DFT results

tetragonal ZrNiSi2 (space group No. 99) was studied in DFT (r2SCAN), where its phonon-limited resistivity at 300 K equals 25 μΩ cm.

fluorite-type CoSi2 (space group No. 225) was studied in DFT (r2SCAN), where its phonon-limited resistivity at 300 K equals 9 μΩ cm. In experiments on it, the resistivity is 15 μΩ cm (single crystal, 298 K, high residual resistivity from defects).

Within DFT (r2SCAN), InRh2Si (space group P4/mmm) (on the lattice of MgRh2Si) is found to have a phonon-limited resistivity at 300 K of 16 μΩ cm.

Within DFT (PBEsol), tetragonal CaTiPd2 (space group No. 123) is found to have a phonon-limited resistivity at 300 K of 22 μΩ cm.

monoclinic Ti2HfMoC4 (space group No. 10) (in the Ti2WMoC4 lattice) was studied in DFT (PBEsol), where its phonon-limited resistivity at 300 K equals 25 μΩ cm.

tetragonal CaRu2SiGe (space group No. 107) was studied in DFT (PBEsol), where its phonon-limited resistivity at 300 K equals 25 μΩ cm.

Within DFT (r2SCAN), tetragonal NbMo2 (space group No. 123) is found to have a phonon-limited resistivity at 300 K of 5 μΩ cm.

hexagonal Zr3Ir2In3 (space group No. 189) was studied in DFT (PBEsol), where its phonon-limited resistivity at 300 K equals 31 μΩ cm.

monoclinic Ag3CuAl2 (space group No. 6) was studied in DFT (PBEsol), where its phonon-limited resistivity at 300 K equals 7 μΩ cm.

Within DFT (PBEsol), Hf2Zr2CN3 (space group Pmm2) is found to have a phonon-limited resistivity at 300 K of 13 μΩ cm.

orthorhombic Ba2Pt2Zn (space group No. 71) was studied in DFT (r2SCAN), where its phonon-limited resistivity at 300 K equals 43 μΩ cm.

Within DFT (r2SCAN), trigonal NiCo2Si2 (space group No. 156) (in the NiCo2Ge2 lattice) is found to have a phonon-limited resistivity at 300 K of 23 μΩ cm.

Within DFT (PBEsol), RhCu (space group Amm2) is found to have a phonon-limited resistivity at 300 K of 32 μΩ cm.

rhombohedral PtCoO2 (space group No. 166) ([0001]–[11-20] shear strain: +1.5%) was studied in DFT (r2SCAN), where its phonon-limited resistivity at 300 K equals 3 μΩ cm. As measured, unstrained PtCoO2 (delafossite, R-3m) has a resistivity of 2.1 μΩ cm (single crystal, in the basal plane, 295 K, four-probe a.c. transport).

Within DFT (r2SCAN), Ta3ZrVN5 (space group P3m1) (on the lattice of Ta3NbVN5) is found to have a phonon-limited resistivity at 300 K of 27 μΩ cm.

Within DFT (r2SCAN), YMgAl4 (space group F-43m) (remark: doubtful: two programs disagree under PBEsol) is found to have a phonon-limited resistivity at 300 K of 36 μΩ cm.

Within DFT (r2SCAN), VSn (space group P213) (remark: doubtful) is found to have a phonon-limited resistivity at 300 K of 60 μΩ cm.

Within DFT (r2SCAN), Pt7Au (space group Fm-3m) is found to have a phonon-limited resistivity at 300 K of 12 μΩ cm.

trigonal Ta4W2Ru3 (space group No. 164) was studied in DFT (r2SCAN), where its phonon-limited resistivity at 300 K equals 54 μΩ cm.

Within DFT (PBEsol), YAlSi2 (space group P-3m1) is found to have a phonon-limited resistivity at 300 K of 24 μΩ cm.

ZrCuSn (space group P-6m2) (on the lattice of ZrCuGa) was studied in DFT (r2SCAN), where its phonon-limited resistivity at 300 K equals 132 μΩ cm.

Within DFT (r2SCAN), cubic Hf3ZrN (space group No. 221) is found to have a phonon-limited resistivity at 300 K of 29 μΩ cm.

trigonal NbWMo (space group No. 156) was studied in DFT (PBEsol), where its phonon-limited resistivity at 300 K equals 4 μΩ cm.

rhombohedral CaAgZn2 (space group No. 160) was studied in DFT (PBEsol), where its phonon-limited resistivity at 300 K equals 16 μΩ cm.